How well do first-principles methods describe Y2Al3Si2 (C2/m)?

Volume. Calculations give 18.72 Å³/atom with r2SCAN+D3(BJ), 19.04 Å³/atom with r²SCAN, 18.87 Å³/atom with mBEEF, 18.12 Å³/atom with LDA, 18.92 Å³/atom with r2SCAN+rVV10, 19.08 Å³/atom with MACE-MPA-0 (machine-learned potential), 19.03 Å³/atom with r2SCAN+SOC, 19.17 Å³/atom with PET-OMat-S (machine-learned potential), 19.18 Å³/atom with GGA-PBE, 19.16 Å³/atom with the RPA on the volume (on r2SCAN's orbitals), 18.66 Å³/atom with GGA-PBEsol, 19 Å³/atom with HSE and 19.1 Å³/atom with PET-MAD-S 1.6 (machine-learned potential). In the lab it is 19.11 Å³/atom (293 K, diffraction).